DFT (PBEsol) run on MnB (space group Cmcm) (remark: without LO-TO splitting) finished: highest zone-center phonon frequency = 752 cm⁻¹
DFT (PBEsol) run on InZn₃LaCa (space group P3m1), on the lattice of BaLaZn3In (remark: without LO-TO splitting) finished: highest zone-center phonon frequency = 163 cm⁻¹
DFT (r2SCAN) run on ordered ZrSiTe₀.₅Se₀.₅ (space group P4mm), -2% biaxial strain in the (110) plane (remark: without LO-TO splitting) finished: highest zone-center phonon frequency = 347 cm⁻¹
HISS run on FeSi2 (space group P4/mmm), -1.6% biaxial strain in the (001) plane (remark: without LO-TO splitting) finished: highest zone-center phonon frequency = 603 cm⁻¹
DFT (PBEsol) run on MgSr₂S₃ (space group P3̄m1) (remark: without LO-TO splitting) finished: highest zone-center phonon frequency = 311 cm⁻¹
hybrid DFT (HSE06) run on SnCuLu (space group P6₃mc) (remark: without LO-TO splitting) finished: highest zone-center phonon frequency = 185 cm⁻¹
DFT (PBEsol) run on W₃Nb₂Ta (space group P4/mmm) (remark: without LO-TO splitting) finished: highest zone-center phonon frequency = 250 cm⁻¹
DFT (PBEsol) run on CaSiPAs (space group I212121) (remark: without LO-TO splitting) finished: highest zone-center phonon frequency = 493 cm⁻¹
hybrid DFT (HSE06) run on InNi₂Ti (space group Fm3̄m) (remark: without LO-TO splitting) finished: highest zone-center phonon frequency = 223 cm⁻¹
DFT (PBEsol) run on Pd₂HfAl (space group P4/mmm) (remark: without LO-TO splitting) finished: highest zone-center phonon frequency = 282 cm⁻¹
DFT (PBEsol) run on monoclinic Cu₂GeS₃, -1.5% biaxial strain in the (001) plane (remark: without LO-TO splitting) finished: highest zone-center phonon frequency = 402 cm⁻¹
DFT (PBEsol) run on wurtzite CdO (remark: without LO-TO splitting) finished: highest zone-center phonon frequency = 436 cm⁻¹ [measured: CdO (rocksalt, Fm-3m): highest zone-centre phonon = 262 cm⁻¹ (infrared measurements)]
BEEF-vdW run on α-GeSe (remark: without LO-TO splitting) finished: highest zone-center phonon frequency = 222 cm⁻¹ [measured: GeSe (gamma, hexagonal layered, P63mc): highest zone-centre phonon = 269 cm⁻¹ (Raman spectroscopy)]
hybrid DFT (HSE06) run on ordered CaAuP₀.₅Sb₀.₅ (space group P3m1), at 2 GPa (remark: without LO-TO splitting) finished: highest zone-center phonon frequency = 233 cm⁻¹
DFT (r2SCAN) run on Co₂Y₂Mg (space group Immm), at 1.5 GPa (remark: without LO-TO splitting) finished: highest zone-center phonon frequency = 275 cm⁻¹
DFT (PBEsol) run on Cu₂AgPt (space group P2/m) (remark: without LO-TO splitting) finished: highest zone-center phonon frequency = 243 cm⁻¹
PET-MAD-S 1.6 (machine-learned potential) run on Al4Sn2TeS (space group I-4) (remark: without LO-TO splitting) finished: highest zone-center phonon frequency = 339 cm⁻¹
r²SCAN+D3(BJ)-ATM run on Lu₂Ba₃O₆ (space group I4/mmm) (remark: without LO-TO splitting) finished: highest zone-center phonon frequency = 583 cm⁻¹
DFT (PBEsol) run on zinc-blende Si₀.₅Ge₀.₅, +0.75% uniaxial strain along [110] (remark: without LO-TO splitting) finished: highest zone-center phonon frequency = 407 cm⁻¹ [measured: Si0.5Ge0.5 (diamond-type random alloy, Fd-3m): highest zone-centre phonon = 490 cm⁻¹ (film, 300 K, Raman scattering)]
hybrid DFT (HSE06) run on Cu₃Ag₂Ta (space group P4mm), at 8 GPa (remark: without LO-TO splitting) finished: highest zone-center phonon frequency = 236 cm⁻¹
hybrid DFT (HSE06) run on AgIrTi₂ (space group P4/mmm) (remark: without LO-TO splitting) finished: highest zone-center phonon frequency = 302 cm⁻¹
rigid-ion Morse (force field) run on BaMgO2 (space group Pnma) (remark: without LO-TO splitting) finished: highest zone-center phonon frequency = 715 cm⁻¹
DFT (r2SCAN) run on ordered AgAlSe₁.₅Te₀.₅ (space group C2), -3% biaxial strain in the (001) plane (remark: without LO-TO splitting) finished: highest zone-center phonon frequency = 368 cm⁻¹
CAM-B3LYP run on CaSnO3 (space group R-3) (remark: without LO-TO splitting) finished: highest zone-center phonon frequency = 644 cm⁻¹
DFT (PBEsol) run on ordered BeCdZn₀.₅Hg₀.₅S₃ (space group Cm), +2.25% shear strain between [100] and [010] (remark: without LO-TO splitting) finished: highest zone-center phonon frequency = 598 cm⁻¹
DFT (PBEsol) run on AuLaO₂ (space group R3̄m) (remark: without LO-TO splitting) finished: highest zone-center phonon frequency = 642 cm⁻¹
PET-OMAD-S (machine-learned potential) run on HgZn4S3Se2 (space group R3m) (remark: without LO-TO splitting) finished: highest zone-center phonon frequency = 329 cm⁻¹
DFT (PBEsol) run on RbBrF₂ (space group P6₃/mmc), -2% biaxial strain in the (0001) plane (remark: without LO-TO splitting) finished: highest zone-center phonon frequency = 509 cm⁻¹
r²SCAN+D3(BJ) run on 3R-NbS2 (space group R3m), +3% shear strain between [11-20] and [0001] (remark: without LO-TO splitting) finished: highest zone-center phonon frequency = 392 cm⁻¹ [measured: unstrained NbS2 (3-layer polytype, R3m): highest zone-centre phonon = 450 cm⁻¹ (Raman spectroscopy)]
optB88-vdW run on SiSe2 (space group P-3m1) (remark: without LO-TO splitting) finished: highest zone-center phonon frequency = 450 cm⁻¹ [measured: SiSe2 (bulk chain structure of edge-sharing tetrahedra, Ibam): highest zone-centre phonon = 515 cm⁻¹ (Raman)]
PET-OMat-S (machine-learned potential) run on Pd₂Ca (space group Imma) (remark: without LO-TO splitting) finished: highest zone-center phonon frequency = 203 cm⁻¹
AM05 run on Ca2SbBr (space group P4/mmm) (remark: without LO-TO splitting) finished: highest zone-center phonon frequency = 197 cm⁻¹